First-principles data

r²SCAN gives a Cd_In center (site 2 of 2) in In₃GaP₄ (Amm2, orthorhombic) (sublattice concentration 1/12) a computed largest gap near E_F of 0.932 eV and a computed energy of the lowest unoccupied state relative to the highest occupied state of 0.000 eV. In the lab, In0.75Ga0.25P (P63mc) shows a band gap of 1.6 eV (nanostructure, 10 K, photoluminescence assigned to band-to-band emission).
SCAN gives a Si_Ga center in ScGa₂AlN₄ (P4̄2m, tetragonal) (sublattice concentration 1/8) (remark: doubtful: it includes the strain energy of another functional's geometry) a substitution energy of 0.13 eV.
r2SCAN+rVV10 predicts that ScCu3In2O6 (C2/m) (remark: doubtful) has a m_h* (harmonic average over directions) of 2.818 m_0.
GGA-PBEsol predicts that a (112̄0)-oriented InGaSb₂ surface (P3m1, trigonal) (4.5-Å-thick slab) (remark: doubtful: it includes the strain energy of another functional's geometry) has a surface formation energy of 0.40 J/m2.
r²SCAN gives the (001) surface of rutile TiO2 (P42/mnm) (4.4 Å film) an electron affinity χ of 3.87 eV. When TiO2 (rutile, P42/mnm) is measured, the electron affinity is 4 eV.
rVV10 predicts that VNi₃Te₈ (C2/m, monoclinic) has a length of lattice vector a of 13.28 Å, a lattice constant b of 3.875 Å, a c of 13.23 Å, a crystallographic density D_x of 6.890 g/cm³, a mean NN distance of 2.633 Å and a β (conventional cell) of 118.0 degrees.
LDA gives 1T-TaS₂ a V/N of 18.0 Å^3/atom. When TaS2 (Fmm2) is measured, the volume is 35.06 Å³/atom (diffraction).
r²SCAN gives a two-dimensional (2D) nanosheet of 2H-SnS₂ (1-layer slab) an E_vac − E_VBM of 7.11 eV. Experiment gives SnS2 (P-3m1) an ionisation energy of 6.54 eV.